DFT results

Crystal; Space group; System; Theory; Remark; Result; measured
USb(001); Fm-3m; 12.2 Å film; r2SCAN; doubtful: the run may have ended in a false, metastable or unconverged electronic or spin state; vacuum work function 3.69 eV; -
SrTiPt₂Al; I-4m2; neutral strontium vacancy (VSr), 25-atom cell, from the pure elements; r2SCAN; -; energy of formation 3.32 eV; -
KNaTiF₆; P312; neutral copper interstitial (Cuᵢ), 27-atom cell, from the pure elements; LAK; doubtful: it includes the strain energy of another functional's geometry; energy of formation 2.12 eV; -
La2CoAlO6; R-3; -; DD-r2SCANH; -; computed electronic gap between occupied and empty levels 4.436 eV; -
Ag₄SiO₄; P4₂/n; silicon-site chromium (CrSi), 1 in 4; r2SCAN; -; "a 7.467 Å; unit-cell parameter c 4.730 Å; average nearest-neighbor distance at the 4-coordinate dopant site 1.767 Å; lattice volume change on a per-atom basis 0.796 %"; -
B2 NiAl; Pm-3m; Ag substituting for Al, 1 in 16; LAK; -; average DOS within approximately ±0.4 eV of the Fermi level 0.468 states/eV per atom; -
Cu₃V₂O₈; -; (001) thin film, about 12 Å thick; HSE06; doubtful; maximum site-projected spin moment 0.762 Bohr magnetons; -
Cu₂SnS₂Se(110); Cmc2₁; 5.8 Å film; r2SCAN; -; "avg. NN distance r_NN 2.296 Å; vertical distance between the film's topmost and bottommost nuclei 4.217 Å; shortest interatomic distance 2.235 Å"; -
Co₈Pt₃(100); C2/m; 7.8 Å film; PBEsol; -; vacuum work function 4.79 eV; -
Sc₄IrNiCu₂; R-3m; neutral iridium vacancy (VIr), 32-atom cell; HSEsol; -; average DOS within approximately ±0.4 eV of the Fermi level 0.522 states/eV per atom; -
ordered GeZr₀.₅Ti₀.₅O₃; R3m; germanium-site aluminum (AlGe) (site 2 of 2), 1 in 6; WC; -; "M_tot per cell 1 Bohr magnetons; maximum site-projected spin moment 0.608 Bohr magnetons"; -
rock salt YSe; -; -; PBEsol; -; average DOS within approximately ±0.4 eV of the Fermi level 0.449 states/eV per atom; -
WIr5Al4; P4/mmm; (110) surface, 8.2 Å film; BEEF-vdW; -; computed VBM–CBM gap 0.00 eV; -
Al₂Ga₄AsP₅; P1; -; PBEsol; -; "E_onset (α = 10 μm⁻¹) 2.612 eV; reflectance R at λ = 589 nm 34.55 %; real refractive index (589 nm) 3.850; extinction coefficient κ (λ = 589 nm) 0.081; real refractive index (193 nm) 1.164; extinction coefficient κ (λ = 193 nm) 2.770"; -
CoAg(11-20); P3m1; 8.1 Å film; rev-vdW-DF2; -; "average DOS within approximately ±0.2 eV of the Fermi level 0.825 states/eV per atom; degree of spin polarisation around E_F -50.31 %; maximum site-projected spin moment 1.830 Bohr magnetons"; -
TiRh₂; -; (010) thin film, about 12 Å thick, with Mn for the outermost Ti; HSE03; -; computed VBM–CBM gap 0.00 eV; -
Ba2AgO3; Immm; Sb substituting for Ag, 1 in 5; r2SCAN+SOC; doubtful: it includes the strain energy of another functional's geometry; ΔE_sub -1.79 eV; -
SrSnS₂; P2₁/m; -; r2SCAN; -; atomic volume 26.8 Å³ per atom; -
orthorhombic EuF₃; -; -; PET-OMat-S (machine-learned potential); -; atomic volume 13.7 Å³ per atom; volume = 12.74 Å³/atom (diffraction)
RbHg2InTe4; I222; neutral Hg-on-In antisite, 32-atom cell; DD-r2SCANH; doubtful; M_tot per cell 1 Bohr magnetons; -
BaRh₂GaAs(100); I4mm; 8.4 Å film; HSE06; -; computed VBM–CBM gap 0.00 eV; -
MoPt₆Pd; P4/mmm; platinum-site gallium (GaPt) (next to 4 Pd and 8 Pt), 1 in 24; PBEsol; -; average DOS within approximately ±0.4 eV of the Fermi level 0.909 states/eV per atom; -
Hf₂FeIr; P4/mmm; iron-site chromium (CrFe), 1 in 8; r2SCAN+rVV10; -; "average DOS within approximately ±0.4 eV of the Fermi level 0.617 states/eV per atom; degree of spin polarisation around E_F 2.89 %; M_tot per cell 8.978 Bohr magnetons; maximum site-projected spin moment 2.045 Bohr magnetons"; -
spinel ZnGa₂O₄; -; gallium-site zirconium (ZrGa), 1 in 8; LDA; doubtful: it includes the strain energy of another functional's geometry; ΔE_sub -1.47 eV; -
ScZrInGa(110); P4mm; 8.7 Å film; TASK; -; average DOS within approximately ±0.2 eV of the Fermi level 0.720 states/eV per atom; -
SrAu3Ga; P4/nmm; -; SCAN; -; average DOS within approximately ±0.4 eV of the Fermi level 0.306 states/eV per atom; -
K3Sb2; C2/c; rubidium atom occupying a potassium lattice site (14-fold site), substitution level 1/18; r2SCAN; -; "a 9.291 Å; b lattice parameter 9.527 Å; unit-cell parameter c 9.303 Å; average nearest-neighbor distance at the 14-coordinate dopant site 4.024 Å; lattice volume change on a per-atom basis 0.659 %"; -
YSc₂Pd₄Zn; R-3m; zinc-site gallium (GaZn), 1 in 4; GAM; -; average DOS within approximately ±0.4 eV of the Fermi level 0.727 states/eV per atom; -
Ag3Al; R-3m; (11-20) surface, 4.3 Å film; PBEsol; -; computed VBM–CBM gap 0.00 eV; -
Co₄NiCu; P3m1; cobalt-site iron (FeCo) (site 4 of 8), 4.17% Fe; r2SCAN; -; "a 2.477 Å; unit-cell parameter c 24.39 Å; average nearest-neighbor distance at the 12-coordinate dopant site 2.493 Å; lattice volume change on a per-atom basis 0.304 %"; -
HfFePd₆; P6₃/mmc; neutral hafnium vacancy (VHf), 32-atom cell, from the pure elements; MS-B86bl; doubtful: it includes the strain energy of another functional's geometry; energy of formation 4.84 eV; -
Ba₂ZnAl₇; P-4m2; barium-site strontium (SrBa), 1 in 8; r2SCAN+D3(BJ)+SOC; -; ΔE_sub 0.04 eV; -